Simulation summary

crystal  symmetry  case  observed  theory  remark  result
cubic Mn3Ga  Fm-3m  no spin  Mn3Ga (tetragonal DO22, I4/mmm): band gap = 0 eV (a metal, no gap)  PBEsol  -  calculated E_g 0.00 eV
MoCo2  Fd-3m  -0.75% uniaxial strain along [001]  -  BLYP  -  N(E) within ~0.2 eV of E_F 1.671 states/eV per atom; spin polarisation in the vicinity of the Fermi level -18.13 %; largest on-site spin moment 0.545 μB
TiGeO4  Pmmm  -1% uniaxial strain along [100]  -  WC  -  m_h* (harmonic average over directions) 1.823 mₑ
Ca1 O6 Ta1 V1  F-43m  -  -  MACE-MPA-0+D3(BJ) (machine-learned potential)  -  min. optical phonon freq. at Γ (imag. as negative) -149.1 cm-1
NaTlZn2H6  P4/mmm  at 5 GPa  -  PET-OMat-S (machine-learned potential)  -  V/N 10.2 Å^3/atom
In5P2As3  Imm2  +1.5% biaxial strain in the (010) plane  -  PET-OMat-S (machine-learned potential)  -  V/N 28.9 Å^3/atom
C1 Pb1 Sn1 Ta1  R3m  -  -  r2SCAN+rVV10  -  density 9.642 g cm⁻³; average nearest-neighbor distance 2.342 Å; a-axis length 3.362 Å; c lattice constant 27.39 Å; mean distance d_avg of the 3 nearest atoms from the Ta site 2.040 Å
Al1 N2 Y1  R-3m  -  -  mBJ  -  average electron effective mass 0.41 mₑ
bismuth oxyselenide  I4/mmm  uniaxially strained by -1.5% along [001]  -  HSE06@PBE  -  calculated E_g 1.15 eV
Au1 Bi1 Hg2  F-43m  -  -  PET-OMat-S (machine-learned potential)  without LO-TO splitting  maximum zone-center phonon frequency (no LO-TO splitting) 64 cm-1
cubic SrTiO3  Pm-3m  +1.6% biaxial strain in the (001) plane  unstrained SrTiO3 (Pm-3m): smallest direct gap = 3.74 eV (photoelectrolysis quantum efficiency)  GW (G0W0@PBE)  -  calculated minimum direct energy gap 3.466 eV
ordered GaTe0.5Se0.5  R3m  (0001)-plane biaxial strain: -2.4%  -  r2SCAN+D3(BJ)  -  V/N 26.5 Å^3/atom
C6 Mo1 Nb1 W4  P-6m2  (0001)-plane biaxial strain: -2%  -  PBEsol  -  a-axis length 2.859 Å; c lattice constant 17.14 Å; density 13.64 g cm⁻³; average nearest-neighbor distance 2.168 Å; shortest bond length from W to its first coordination sphere 2.146 Å; longest W–X distance (X = first-shell neighbor) 2.192 Å
Hg1 Pd2 Sb1  Fm-3m  -  -  SevenNet-l3i5 (machine-learned potential)  -  min. optical phonon freq. at Γ (imag. as negative) 55.43 cm-1
ordered In0.5Al0.5Sb  P-4m2  uniaxially strained by -1% along [100]  -  PBEsol  -  m_h* (harmonic average over directions) 0.080 mₑ; strain energy per atom 0.669 meV/atom; uniaxial normal stress (compression negative) -0.676 GPa
Mg1 Se1 Te1 Zn1  Pmm2  (001)-plane biaxial strain: +1%  -  PBEsol+U  -  V/N 27.3 Å^3/atom
ordered Mg0.75Zn0.25S  C2/m  (010)-plane biaxial strain: +2.4%  -  LAK  -  m_h* (harmonic average over directions) 0.723 mₑ
Al4 B3 P7  Cm  (001) plane strained biaxially by +1%, remaining dimensions unchanged  -  PBE  -  average nearest-neighbor distance 2.125 Å; shortest bond length from Al to its first coordination sphere 2.307 Å; longest Al–X distance (X = first-shell neighbor) 2.431 Å
Ge1 O3 Sn1  Amm2  -  -  r2SCAN  -  V/N 13.3 Å^3/atom
Ba2 Co1 H6 O6  P2_1/c  -  -  PBE  -  shortest bond length from Co to its first coordination sphere 2.016 Å; longest Co–X distance (X = first-shell neighbor) 2.127 Å
C1 Si3  R3m  uniaxially strained by -3% along [0001]  -  r2SCAN  without LO-TO splitting  maximum zone-center phonon frequency (no LO-TO splitting) 768 cm-1
ordered Sn0.25Si0.25Ge0.5  P3m1  ε = +2.4% along [11-20], all other strain components zero  -  PBE  -  strain energy per atom 4.947 meV/atom; uniaxial normal stress (compression negative) 2.446 GPa
NbWS2Se2  -  sheet, +0.8% biaxial strain in its plane  -  PET-MAD-S 1.6 (machine-learned potential)  -  strain energy per atom 1.570 meV/atom; average in-plane stress (tensile positive) 0.971 N/m
titanium(IV) oxide  P4_2/nmc  -  TiO2 (P42/mnm): volume = 10.40 Å³/atom (diffraction)  LDA  -  V/N 9.4 Å^3/atom